- MnS₂ [Pa3̄]: DFT-PBE atomic volume 14 Å^3/atom
- orthorhombic NiGe [Pnma]: RPBE atomic volume 14 Å^3/atom [experiment: volume = 13.40 Å³/atom (diffraction)]
- AgAuCu₃Al₅ [Cm]: DFT-PBE atomic volume 16 Å^3/atom
- MgSiO₃ [C2/m]: SevenNet-l3i5 (machine-learned potential) atomic volume 10 Å^3/atom [experiment: MgSiO3 (Pbca): volume = 10.41 Å³/atom (diffraction)]
- In₃Al₂AsSb₄ [Cm]: PET-MAD-S 1.6 (machine-learned potential) atomic volume 31 Å^3/atom
- Pb₂HfSnO₆ [Pmm2]: DFT-PBEsol atomic volume 14 Å^3/atom
- ordered Zr₀.₅Ti₀.₅O₂ [I4̄m2]: SevenNet-l3i5 (machine-learned potential) atomic volume 13 Å^3/atom
- AgBiSCl₂ [Cmcm]: SevenNet-l3i5+D3(BJ) (machine-learned potential) atomic volume 24 Å^3/atom [experiment: volume = 24.02 Å³/atom (diffraction)]
- B2 HfCo [Pm-3m]: PET-OMat-S (machine-learned potential) atomic volume 16 Å^3/atom [experiment: volume = 15.84 Å³/atom (diffraction)]
- ordered Zr₀.₂₅Ti₀.₇₅Re₂ [P3m1]: DFT-r2SCAN atomic volume 16 Å^3/atom
- PtNiGeSi [Pmn2₁]: DFT-PBE atomic volume 15 Å^3/atom
- ordered Al₁.₅In₀.₅O₃ [R3]: DFT (LDA) atomic volume 9 Å^3/atom
- Ti3SnSi4S16 [I-4m2]: PBE+D3(BJ) atomic volume 22 Å^3/atom
- W₁₂TaMo [P1̄]: DFT-PBEsol atomic volume 16 Å^3/atom
- Pb3ZrHfSnO9 [Pm]: DFT-PBEsol atomic volume 14 Å^3/atom
- In2Al5Ga3Sb10 [Pm]: DFT-PBEsol atomic volume 30 Å^3/atom